ordered Sn$_{0.75}$Si$_{0.25}$ (space group P6$_3$mc)
functional: PET-OMat-S (machine-learned potential)
atomic volume: 32.3 Å³/atom

Nb$_3$CN$_2$ (space group C2/m), -0.75% biaxial strain in the (001) plane
functional: PET-OMAD-S (machine-learned potential)
atomic volume: 10.6 Å³/atom

K$_2$PdC$_2$ (space group P$\bar{3}$m1), -1.2% uniaxial strain along [0001]
functional: DFT-PBE
computed energy gap: 1.34 eV
experiment: K2PdC2 (P-3m1): optical gap 2.55 eV (at the absorption edge's inflection point, at an unstated temperature, by diffuse reflectance, on a powder)

MoCo$_2$B$_4$ (space group Immm), -1% uniaxial strain along [001]
functional: DFT-PBE
atomic volume: 8.2 Å³/atom
experiment: unstrained MoCo2B4 (Immm): volume 8.34 Å³/atom (diffraction)

GeSb$_2$S$_2$Te$_2$ (space group R3m), +3% biaxial strain in the (0001) plane, other dimensions held
functional: rVV10
mean distance to the closest neighbouring atom: 2.907 angstrom
minimum first-shell coordination distance d$_{min}$ of Sb: 2.966 angstrom
longest Sb–neighbour distance in the first coordination sphere: 3.061 angstrom

ordered Hf$_{0.25}$Zr$_{0.25}$Ti$_{0.5}$S$_2$ (space group C222)
functional: DFT-PBEsol
formation energy from the elements: -1.31 eV atom⁻¹

CaCl2-type calcium bromide (space group Pnnm), +2.4% biaxial strain in the (100) plane
functional: PBE+SOC
harmonic mean of the directional hole effective masses: 0.816 m0

ordered PbS$_{0.5}$Se$_{0.5}$ (space group P4/mmm)
functional: DFT-PBE
crystallographic density D$_x$: 7.622 g/cm3
mean distance to the closest neighbouring atom: 3.057 angstrom
unit cell dimension a: 4.327 angstrom
c-axis lattice parameter: 6.114 angstrom
d$_{min}$(Pb–any atom): 3.057 angstrom

In$_2$AlSb$_3$ (space group P3m1)
functional: DFT (LDA)
atomic volume: 31.5 Å³/atom

In4Ga4S3Se5 (space group P3m1)
functional: PET-OMat-S+D3(BJ) (machine-learned potential)
atomic volume: 25.7 Å³/atom

MgCdZnO$_3$ (space group Imm2)
functional: MACE-MPA-0 (machine-learned potential)
formation energy from the elements: -1.81 eV atom⁻¹

ScMn$_4$Al$_8$ (space group I4/mmm)
functional: DFT-PBE
density of electronic states g(E) within roughly 0.4 eV on either side of the Fermi level: 0.671 states/eV per atom

Mg2SnGeN4 (space group Pc), -1% uniaxial strain along [001]
functional: DFT-PBEsol
m$_e$*: 0.20 m0

cubic BTO, -3% uniaxial strain along [111]
functional: DFT-PBEsol
total energy per atom referenced to zero strain: 11.45 meV per atom
longitudinal stress in uniaxial tension (+) or compression (−): -9.840 GPa

MoS2, sheet, on the lattice of TaS2
functional: DFT (r2SCAN)
work function: 5.45 eV

copper(II) bromide (space group P$\bar{3}$m1)
functional: rev-vdW-DF2
atomic volume: 23.2 Å³/atom
experiment: CuBr2 (C2/m): volume 25.58 Å³/atom (293 K, diffraction)

Al$_2$NAs (space group P$\bar{4}$m2)
functional: SCAN
atomic volume: 15.5 Å³/atom

ordered PtS$_{0.75}$Se$_{1.25}$ (space group P3m1), P3m1 order with 12% unlike pairs
functional: SCAN
remark: doubtful: it includes the strain energy of another functional's geometry
E$_{rel}$ (reference: P3m1 ordering, 25% unlike pairs): -0.449 meV per atom

ordered Si$_{0.5}$Ge$_{0.5}$C (space group P$\bar{6}$m2), -0.75% biaxial strain in the (10-10) plane
functional: rev-vdW-DF2
c-axis lattice parameter: 6.881 angstrom
crystallographic density D$_x$: 3.481 g/cm3
mean distance to the closest neighbouring atom: 1.823 angstrom
minimum first-shell coordination distance d$_{min}$ of C: 1.823 angstrom
longest C–neighbour distance in the first coordination sphere: 1.828 angstrom
relative change in the (10$\bar{1}$0) interplanar spacing: 0.255 %

InGaNSb (space group Pmn2$_1$)
functional: DFT-PBEsol
density of electronic states g(E) within roughly 0.2 eV on either side of the Fermi level: 0.271 states/eV per atom

Nb$_6$CN$_5$ (space group P2/m)
functional: DFT-PBEsol
atomic volume: 10.6 Å³/atom

Sr2Hf2O5Te (space group I422)
functional: DFT (r2SCAN)
m$_e$*: 0.64 m0

L12 FeNi$_3$
functional: DFT-PBEsol
unit cell dimension a: 3.487 angstrom
crystallographic density D$_x$: 9.086 g/cm3
mean distance to the closest neighbouring atom: 2.465 angstrom
experiment: a = 3.55 Å (cP4)

CaTiFe$_4$ (space group F$\bar{4}$3m)
functional: DFT-PBEsol
remark: doubtful
formation energy from the elements: 0.05 eV atom⁻¹